DFT results

Within BEEF-vdW, BaMgAsH [P4/nmm] (remark: without LO-TO splitting) is found to have a top optical phonon of 792 cm-1.
Within BEEF-vdW, PdCuZnAl(110) [F-43m, cubic] (4.2 Å thin film) (remark: doubtful: the k-mesh, or the interpolation on it, may be too coarse) is found to have a work function of 4.8 eV.
Fe6GaSi [P4/mmm, tetragonal] was studied in PBEsol, where its lattice constant a equals 3.954 Å and its lattice constant c equals 5.614 Å.
In experiments on MnAlGe (P4/nmm), the ordered moment is 1.7 μB (Cu2Sb type, for Mn, M(I) site). Within HSE06, C38-type manganese aluminum germanide is found to have a density of states within about 0.4 eV of the Fermi level of 0.319 states/eV per atom, a spin polarisation near the Fermi level of -33.46 % and a largest spin moment on one atom of 3.352 μB.
Within optB88-vdW, Pd2Si (palladium silicide) [P31m, trigonal] is found to have a density of states within about 0.4 eV of the Fermi level of 0.229 states/eV per atom.
Within PBEsol, TiPt2CuAl2 [P2/m, monoclinic] is found to have a density of states within about 0.4 eV of the Fermi level of 0.444 states/eV per atom.
The point defect In_Al in HfRhAl [Pnma, orthorhombic] (1 of 8 replaced) was studied in r2SCAN, where its lattice constant a equals 6.335 Å, its lattice constant b equals 4.305 Å, its lattice constant c equals 7.523 Å, its mean distance from the doped site to its 4 nearest neighbours equals 2.681 Å and its change in volume per atom equals 1.552 %.
Measurements on bulk Bi2Se2Te (alloy, R-3m) find a band gap of 0.25 eV (ARPES at 10-80 K). A two-dimensional crystal of Bi2Se2Te [R3m, rhombohedral] (3-layer stack) was studied in HISS, where its theoretical smallest direct gap equals 0.509 eV.
Within LDA, Mn2ZrGe2 [I4/mmm, tetragonal] is found to have a density of states within about 0.2 eV of the Fermi level of 0.505 states/eV per atom, a spin polarisation near the Fermi level of -8.39 % and a largest spin moment on one atom of 2.503 μB.
NbIr2 [I41/amd] was studied in LDA, where its density of states within about 0.4 eV of the Fermi level equals 0.620 states/eV per atom.
Within SG4, AlPd11Sn4 [P4/mmm] (middle pair) (remark: doubtful: it includes the strain energy of another functional's geometry) is found to have an interaction energy of the pair (negative for attraction) of 1.100 eV.
Fe2P2O7 [C2/m] was studied in mBEEF (remark: doubtful: it includes the strain energy of another functional's geometry), where its energy of formation equals -2.1 eV/atom.